Simulation summary

compound & space group & case & functional & remark & result & experimental value \\
\hline
Ti5Nb2 & C2/c & (001) surface, 10.7 Å film & r²SCAN & doubtful: the cells may differ in a second way, such as a distortion that only some of them made, so their differences needn't come from the stated change & work function 3.57 eV & - \\
BaCaIrGa & R3m & (11-20) surface, 4.3 Å film & HSE & doubtful: it includes the strain energy of another functional's geometry & surface energy σ 0.53 J/m2 & - \\
Ga2Al3N5 & C2/m & neutral O interstitial, 40-atom cell, from the pure elements & LDA & doubtful: it includes the strain energy of another functional's geometry & formation enthalpy 0.75 eV & - \\
trigonal HfTaNb & P3m1, trigonal & substitutional Ti on the Nb site (TiNb), 1 out of 9 & r2SCAN+D3(BJ)-ATM+SOC & - & density of electronic states g(E) within roughly 0.4 eV on either side of the Fermi level 1.198 states/eV per atom & - \\
LiH2N & - & neutral H vacancy in a sheet, 48-atom cell & LDA & - & conduction band minimum below the vacuum level 4.34 eV & - \\
cubic TiPdCuIn & F-43m, cubic & (110) surface plane, 11.1 Å thick film & TASK & - & density of electronic states g(E) within roughly 0.2 eV on either side of the Fermi level 0.620 states/eV per atom & - \\
monoclinic KAsF$_6$ & C2/m, monoclinic & (001) surface plane, 16.8 Å thick film & HSE & - & surface energy σ 0.05 J/m2 & - \\
monoclinic La$_2$ZnPtO$_6$ & P2$_1$/c, monoclinic & substitutional Se on the O site (SeO) (site 3 of 3), 1 out of 24 & r2SCAN+rVV10 & - & substitution energy 4.43 eV & - \\
monoclinic Mg$_3$S$_2$Te & Cm, monoclinic & - & HSE & - & mass density 2.825 g/cm3; average nearest-neighbor distance 2.503 Å; unit-cell parameter a 7.235 Å; cell length b 12.57 Å; length of lattice vector c 7.247 Å; ∠(a, c) of the conventional cell 109.2 degrees & - \\
cubic TiMnRhGe & F-43m, cubic & (110) surface plane, 6.3 Å thick film & GGA-PBEsol & - & total magnetic moment per atom 0.45 Bohr magnetons per atom & - \\
hexagonal NbIrIn & P-62m, hexagonal & (10-10) surface plane, 13.3 Å thick film & GGA-PBEsol & - & surface energy σ 2.15 J/m2 & - \\
IrRhNi2 & P4mm & Cu substituting for Ni (next to 4 Ir and 8 Ni), 1 in 16 & GGA-PBEsol & - & substitution energy 0.18 eV & - \\
tetragonal CrMn$_2$Ni & P4/mmm, tetragonal & (110) surface plane, 4.1 Å thick film & r²SCAN & doubtful: it includes the strain energy of another functional's geometry & surface energy σ 1.80 J/m2 & - \\
tetragonal Na$_3$TaS$_4$ & I-42m, tetragonal & - & HSE & - & volume per atom 28.4 A^3/atom & - \\
cubic ZrAl$_3$ & - & - & GGA-PBEsol & - & volume per atom 16.9 A^3/atom & ZrAl3 (I4/mmm): volume = 17.34 Å³/atom (diffraction) \\
monoclinic LiCu$_8$ & C2/m, monoclinic & - & r²SCAN & - & unit-cell parameter a 8.363 Å; cell length b 7.583 Å; length of lattice vector c 3.601 Å; mass density 8.281 g/cm3; average nearest-neighbor distance 2.517 Å; average bond length from Li to its 12 closest atoms 2.538 Å & - \\